NdMn2Si2 (space group I4/mmm), ε_[001] = -1%, uniaxial
functional: DFT-PBEsol
average volume per atom: 16 Å³ per atom
expt.: unstrained NdMn2Si2 (I4/mmm): volume = 16.99 Å³/atom (diffraction)

ordered Ge0.75Si0.25 (space group R3m), ε_biax = -2.25% in the (0001) plane, all other strains zero
functional: GFN1-xTB (tight binding)
remark: without LO-TO splitting
maximum zone-center phonon frequency (no LO-TO splitting): 354 cm⁻¹

β-pyrochlore KOs2O6
functional: PET-OMAD-S (machine-learned potential)
average volume per atom: 14 Å³ per atom
expt.: volume = 14.25 Å³/atom (diffraction)

T2 phase W5B2Si
functional: DFT-r2SCAN
DOS within ~0.4 eV of E_F: 0.496 states/eV per atom

Zr2CrCN2 (space group P-3m1)
functional: PET-OMat-S (machine-learned potential)
remark: without LO-TO splitting
maximum zone-center phonon frequency (no LO-TO splitting): 591 cm⁻¹

manganese aluminum (MnAl) (space group Pm-3m)
functional: DFT-r2SCAN
DOS within ~0.2 eV of E_F: 0.507 states/eV per atom
average v_F: 5.492 10⁵ m/s
spin polarisation of the electronic states near the Fermi level: -42.53 %
largest on-site spin moment: 3.358 μB
expt.: MnAl (τ, P4/mmm): ordered moment = 1.94 μB (for Mn)

rubidium cadmium trifluoride (RbCdF3) (space group Pm-3m)
functional: DFT-r2SCAN
m_e*: 0.44 m_0

C54 titanium disilicide (space group Fddd), -2.4% (010) biaxial strain
functional: PET-MAD-S 1.6 (machine-learned potential)
strain energy: 22.09 meV per atom
average in-plane stress (tensile positive): -11.43 GPa

ordered Hg0.5Zn0.5Se (space group P-3m1)
functional: r²SCAN+D3(BJ)
computed direct gap E_g,dir: 0.711 eV

FeGa2Te4 (space group P-42m), 3 GPa
functional: DFT-PBEsol
DOS within ~0.4 eV of E_F: 0.477 states/eV per atom
largest on-site spin moment: 2.845 μB

cubic perovskite BaRuO3 (space group Pm-3m), -1% uniaxial strain along [111]
functional: DFT-PBEsol
unit-cell edge length a: 3.966 Å
mass per unit volume: 7.627 g/cm³
average nearest-neighbour interatomic distance: 2.145 Å
minimum distance from Ba to its nearest neighbors: 2.792 Å
first-shell Ba bond distance (max.): 2.816 Å
strain averaged over the two transverse directions: 0.289 %
expt.: unstrained BaRuO3 (Pm-3m): a = 4.006 Å (powder X-ray diffraction)

SrScGaO4 (space group I4mm)
functional: MACE-MPA-0 (machine-learned potential)
enthalpy of formation: -2.7 eV atom⁻¹

HFeO2 (space group Cmcm)
functional: DFT-PBEsol
net spin moment: 0.3 μB/atom

Li3AlAs2Mo2O14 (space group P-1), +1.2% uniaxial strain along [001]
functional: DFT-PBE
average volume per atom: 12 Å³ per atom
expt.: unstrained Li3AlAs2Mo2O14 (P-1): volume = 11.31 Å³/atom (298 K, diffraction)

AuO2 (space group R-3m)
functional: DFT (LDA)
remark: doubtful: it includes the strain energy of another functional's geometry
energy difference E − E(Fmmm, form 1): -167.6 meV per atom

TiWCo4 (space group F-43m), ε_[110] = -2%, uniaxial
functional: DFT-PBE
mass per unit volume: 10.80 g/cm³
average nearest-neighbour interatomic distance: 2.443 Å
minimum distance from Ti to its nearest neighbors: 2.705 Å
first-shell Ti bond distance (max.): 2.870 Å
strain averaged over the two transverse directions: 0.597 %

Hf2TiMoSi2 (space group P2_1/m), ε_biax = +2.4% in the (010) plane, all other strains zero
functional: DFT-PBE
DOS within ~0.4 eV of E_F: 0.603 states/eV per atom
spin polarisation of the electronic states near the Fermi level: -11.37 %
largest on-site spin moment: 0.321 μB
strain energy: 21.24 meV per atom
average in-plane stress (tensile positive): 8.123 GPa

Nb3ZrN4 (space group C2/m)
functional: DFT (LDA)
DOS within ~0.2 eV of E_F: 0.315 states/eV per atom

FeCr2Se4 (space group C2/m), -1.5% (010) biaxial strain
functional: MACE-MPA-0 (machine-learned potential)
average volume per atom: 19 Å³ per atom

Ba2EuCd3O6 (space group P6_322)
functional: PBE+U
average volume per atom: 21 Å³ per atom

cobalt disilicide (CoSi2) (space group P6/mmm), 4 GPa
functional: DFT-PBEsol
average volume per atom: 12 Å³ per atom
expt.: CoSi2 (Fm-3m) at ambient pressure: volume = 12.87 Å³/atom (diffraction)

BiP (space group R3m)
functional: DFT-PBEsol
mass per unit volume: 8.058 g/cm³
average nearest-neighbour interatomic distance: 2.746 Å
unit-cell edge length a: 4.064 Å
cell length c: 10.37 Å
average distance from the P site to its 6 nearest neighbors: 2.924 Å

AuAl2Bi2 (space group C2/c), -1% uniaxial strain along [001]
functional: DFT-PBE
DOS within ~0.2 eV of E_F: 0.335 states/eV per atom

SnPtS4 (space group P3m1), ε_[11-20] = -2.4%, uniaxial
functional: GW (G₀W₀@LDA)
computed E_g: 1.2 eV